{"formula": "Y2Pt3PdGa4", "sg": "No. 21", "case": "Ge replacing Ga (GeGa) (site 2 of 3), 1 out of 12", "xc": "PBEsol", "substitution energy [eV]": 0.1}
{"formula": "Mn2Au10AlIn", "sg": "No. 139", "xc": "PBEsol", "remark": "doubtful", "magnetocrystalline anisotropy (positive for an easy axis) [meV/atom]": -0.134, "magnetocrystalline anisotropy per volume (positive for an easy axis) [MJ/m³]": -1.197}
{"formula": "Ti4TaFe5", "sg": "No. 123", "xc": "SevenNet-0 (machine-learned potential)", "formation energy [eV/atom]": -0.4}
{"formula": "HfVS2Te2", "sg": "No. 10", "case": "nanosheet, number of layers: 1", "xc": "LDA", "remark": "doubtful: it includes the strain energy of another functional's geometry", "formation energy [eV/atom]": -0.8}
{"formula": "SrGe2I6", "sg": "No. 12", "xc": "rev-vdW-DF2", "formation energy [eV/atom]": -1.1}
{"formula": "delafossite YCuO2", "sg": "No. 166", "case": "Pb replacing Y (PbY), 1 out of 7", "xc": "SCAN", "remark": "doubtful: it includes the strain energy of another functional's geometry", "substitution energy [eV]": 7.8}
{"formula": "NbW2B6", "sg": "No. 166", "xc": "r2SCAN-L", "remark": "doubtful: it includes the strain energy of another functional's geometry", "formation energy [eV/atom]": -0.3}
{"formula": "Cd2SSe", "sg": "Pmmn", "case": "(100) surface, 3.9 Å film", "xc": "LDA", "electron affinity [eV]": 4.6}
{"formula": "CsGeBiBr6", "sg": "P312", "case": "(11-20) surface, 7.3 Å film", "xc": "WC", "remark": "doubtful: it includes the strain energy of another functional's geometry", "surface energy [J/m2]": 0.1}
{"formula": "K3VO8", "sg": "No. 121", "case": "Ta replacing vanadium (Ta_V), 1 out of 4", "xc": "DD-PBE0", "calculated gap between filled and empty levels [eV]": 5.118}
{"formula": "wolframite-type NiMoO4", "xc": "r2SCANh", "remark": "not the ground state", "calculated widest gap near the Fermi level [eV]": 2.638, "calculated gap between filled and empty levels [eV]": 2.638, "largest spin moment on one atom [μB]": 1.717, "measured": "band gap 1.7 eV (polycrystal, 295 K, optical reflectance edge); NiMoO4 (C2/m): ordered moment 1.62 μB (for Ni, 1.5 K, neutron powder diffraction)"}
{"formula": "double perovskite La2NiPtO6", "case": "(010) facet, t_film = 8.5 Å", "xc": "r2SCAN+rVV10", "remark": "doubtful: it includes the strain energy of another functional's geometry", "surface energy [J/m2]": 1.8}